First-principles data

crystal; space group; case; measured; method; remark; result
tetragonal Sr₂Au₄ZnGe₃; P4̄m2, #115; neutral Cᵢ, 30-atom simulation cell; -; r²SCAN; -; largest shift of a host atom 0.525 Å
BaMgAu2; -; (11-20) film, about 14 Å thick (on the ordered crystal's own axes), with Pd for the outermost Au; -; HSE06; -; density of states within about 0.2 eV of the Fermi level 0.335 states/eV per atom
Be4Si3GeP2Sb2As4; P1; -; -; B1WC; -; calculated band gap 0.80 eV
ScRuGa; P-62m; neutral Ru-on-Ga antisite (next to 3 Ru and 6 Sc), 27-atom cell, from the pure elements; -; LDA; doubtful: it includes the strain energy of another functional's geometry; formation energy 1.68 eV
In3GaP4; I-42m; (100) surface, 11.5 Å film; In0.75Ga0.25P (P63mc): band gap 1.6 eV (nanostructure, 10 K, photoluminescence assigned to band-to-band emission); PBEsol; -; calculated band gap 1.27 eV
orthorhombic MnAl₂Ge; Cmcm, #63; -; -; PBEsol; -; formation energy -0.18 eV/atom
monoclinic CuAl₇; Cm, #8; In_Al (next to 8 Al and 4 Cu), site fraction 1/42; -; PBEsol; -; substitution energy 0.60 eV
In2PbCl2Br2; P-1; Ga substituting for Pb, 1 in 5; -; OFR2; doubtful: it includes the strain energy of another functional's geometry; substitution energy 1.14 eV
CdInSbSe; -; (112̄0)-oriented slab, around 9 Å in thickness, indices relative to the ordered structure's axes; -; HISS+SOC; -; calculated smallest direct gap 1.931 eV
(101̄1) rhombohedral Rh₃In₄ surface; R3̄m, #166; t_film = 11.5 Å; -; PBEsol; -; work function 4.22 eV
Y2In3Al3N8; P-4; neutral O interstitial, 32-atom cell, from the pure elements; -; MACE-MPA-0 (machine-learned potential); -; formation energy -0.52 eV
trigonal Hf₃S₃Se₂Te; P3m1, #156; P_Te, site fraction 1/4; -; r2SCAN+D3(BJ); -; substitution energy 0.94 eV
rhombohedral Ti₂Mo₂C₃; R3̄m, #166; N_C (next to 6 Ti), site fraction 1/12; -; mBEEF; -; density of states within about 0.4 eV of the Fermi level 0.298 states/eV per atom
tetragonal Mg₆VFeO₈; P4/mmm, #123; neutral vanadium on the magnesium site (site 1 of 3), 32-atom simulation cell; -; v2-sregTM; doubtful: the run may have ended in a false, metastable or unconverged electronic or spin state; "density of states within about 0.4 eV of the Fermi level 0.296 states/eV per atom; spin polarisation near the Fermi level 2.21 %; net spin moment of the cell 14.66 μB; largest spin moment on one atom 3.346 μB"
rhombohedral UB₂C; R3̄m, #166; -; -; BEEF-vdW; -; "density of states within about 0.4 eV of the Fermi level 0.828 states/eV per atom; spin polarisation near the Fermi level 43.40 %; largest spin moment on one atom 1.916 μB"
(001) orthorhombic CaAgGe₂ surface; Pnma, #62; t_film = 11.1 Å; -; HSE06; doubtful: it includes the strain energy of another functional's geometry; surface energy 0.42 J/m2
rhombohedral Ga₂Al₃PAs₄; R3m, #160; neutral Al_P, 70-atom supercell, referenced to the pure elements; -; r²SCAN; -; formation energy 3.26 eV
(101̄0) hexagonal In₃P₂As surface; P6₃mc, #186; t_film = 10.9 Å; -; PET-OMat-S (machine-learned potential); -; surface energy 0.46 J/m2
monoclinic La₄Br₅Cl; C2/m, #12; neutral V_Br (site 2 of 3), 30-atom simulation cell; -; r²SCAN; -; density of states within about 0.4 eV of the Fermi level 0.527 states/eV per atom
monoclinic Pb₃CdSSe₃; Cm, #8; -; -; r²SCAN; -; calculated smallest direct gap 1.233 eV
(110) tetragonal SnMoO₄ surface; I4₁md, #109; t_film = 4.7 Å; -; r²SCAN; not the ground state; ionization potential 6.88 eV
monoclinic Zr₂TaC₂; C2/c, #15; neutral Zrᵢ, 30-atom supercell, referenced to the pure elements; -; PBEsol; -; formation energy 4.36 eV
(112̄0) rhombohedral Ba₃Au surface; R3̄m, #166; t_film = 13.8 Å; -; MVS; -; density of states within about 0.2 eV of the Fermi level 1.339 states/eV per atom
monoclinic Ga₃Al₄PAs₆; Cm, #8; Ge_Ga (next to 2 As and 2 P), site fraction 1/6; -; r²SCAN; -; "calculated widest gap near the Fermi level 1.020 eV; calculated gap between filled and empty levels 0.000 eV"
rhombohedral SnHgSe₂; R3m, #160; ultrathin sheet, 1L; -; LDA; doubtful; electron affinity 4.69 eV
tetragonal CaFAt; P4/nmm, #129; ultrathin sheet, 1L; -; HSE06+D3; -; calculated band gap 4.18 eV
(112̄0) hexagonal Zr₄RuAlC₂ surface; P6̄m2, #187; t_film = 8.1 Å; -; LDA; doubtful: it includes the strain energy of another functional's geometry; surface energy 2.21 J/m2
trigonal AlGeTe₃; P3̄1m, #162; ultrathin sheet, 2 monolayers; -; HSE06+D3; -; ionization potential 5.68 eV
tetragonal Mg₂Ir₂Si; P4/mbm, #127; neutral V_Si, 40-atom supercell, referenced to the pure elements; -; r²SCAN; -; formation energy 2.42 eV
hexagonal Ni₅Si₃; P6₃/mcm, #193; Al_Ni (8-fold site), site fraction 1/20; -; r2SCAN+rVV10; -; density of states within about 0.4 eV of the Fermi level 0.329 states/eV per atom
HgZnS2; Cm; -; -; GAM; doubtful; "mean electronic relative permittivity 6.730; long-wavelength refractive index (mean over directions) 2.594"
(112̄0) hexagonal TiIrGe surface; P6̄m2, #187; t_film = 8.5 Å; bulk TiIrGe (Pnma): band gap 0 eV (a metal, no gap); PBEsol; -; calculated band gap 0.00 eV